Computed values

crystal  symmetry  system  method  remark  result  experiment
hexagonal TiSiC2  P63mc  at 8 GPa  GGA-PBE  without LO-TO splitting  ω_max(Γ) 816 cm^-1  -
trigonal Hf3Cr3CN5  P3m1  -  PET-OMat-S (machine-learned potential)  without LO-TO splitting  ω_max(Γ) 612 cm^-1  -
hexagonal La5Pb3C  P63/mcm  -  PET-OMat-S (machine-learned potential)  -  enthalpy of formation -0.54 eV atom⁻¹  -
Zr2AlN  P63/mmc  -  PET-OMat-S (machine-learned potential)  -  bulk modulus K 127 GPa  -
hexagonal WN  P-6m2  -  AM05  -  bulk modulus K 414 GPa  bulk modulus = 342 GPa (powder, hydrostatic volume compression)
monoclinic YScTa2O8  Cm  -  GGA-PBEsol  doubtful  conduction-band effective mass 1.98 m_e  -
rhombohedral ScInN2  R-3m  -  GGA-PBE  -  static εr 48.7  -
rhombohedral double perovskite Ba2BiTaO6  -  -  HSE06@PBE  -  theoretical E_gap 3.77 eV  Ba2BiTaO6 (R-3): band gap = 3.2 eV (film, 40 nm, optical absorption)